Simulation summary

| Crystal | Space group | Theory | Result | experiment |
|---|---|---|---|---|
| monoclinic Gd2O3 | C2/m | HSE06 | calculated Eg^dir 5.52 eV | optical gap = 5.1 eV (roughly, at an unstated temperature, by electron energy-loss spectroscopy, on a thinned polycrystal) |
| YGaO3 | R-3 | HSE06 | calculated Eg^dir 6.06 eV; calculated band gap including spin-orbit coupling 5.74 eV | - |
| SbO5P | C2/c | PBEsol | calculated Eg^dir 2.85 eV | - |
| iron vanadium telluride (FeVTe2) | P21/c | r2SCAN | calculated Eg^dir 0.08 eV | - |
| CsAsSe3 | P21 | HSE06 | calculated Eg^dir 2.08 eV | - |
| Sn2Cs2ICl5 | Amm2 | HSE06 | calculated Eg^dir 1.56 eV | - |
| potassium copper zinc telluride (KCuZnTe2) | I-4m2 | HSE06 | calculated Eg^dir 1.94 eV; calculated band gap including spin-orbit coupling 1.64 eV | - |
| Zn2Te3O8 | C2/c | HSE06 | calculated Eg^dir 4.78 eV | - |
| PZT 60/40 | Cm | HSE06 | calculated Eg^dir 3.86 eV; calculated band gap including spin-orbit coupling 3.62 eV | - |
| K2BeSnTe4 | I-42m | HSE06 | calculated Eg^dir 1.68 eV; calculated band gap including spin-orbit coupling 1.25 eV | - |
| SrYAl3O7 | Cmm2 | HSE06 | calculated Eg^dir 6.18 eV | - |
| magnesium mercury sulfide (MgHgS2) | I-42d | HSE06 | calculated Eg^dir 2.26 eV; calculated band gap including spin-orbit coupling 2.25 eV; density 4.95 g cm⁻³; formation energy with respect to competing phases 13 meV atom⁻¹ | - |
| indium gallium antimonide (InGa3Sb4) | P-43m | HSE06 | calculated Eg^dir 0.52 eV; calculated band gap including spin-orbit coupling 0.27 eV | Ga0.75In0.25Sb (alloy, F-43m): band gap = 0.5 eV (polycrystal, 300 K, electrical and optical) |
| ReSi7O16 | P1 | HSE06 | calculated Eg^dir 2.31 eV | - |
| aluminium monoselenide | R-3m | HSE06+D3 | calculated Eg^dir 2.93 eV; calculated band gap including spin-orbit coupling 1.62 eV; density 3.67 g cm⁻³; formation energy with respect to competing phases 46 meV atom⁻¹ | - |
| lutetium magnesium chromium sulfide (LuMg2Cr3S8) | R-3m | HSE06 | calculated Eg^dir 2.77 eV | - |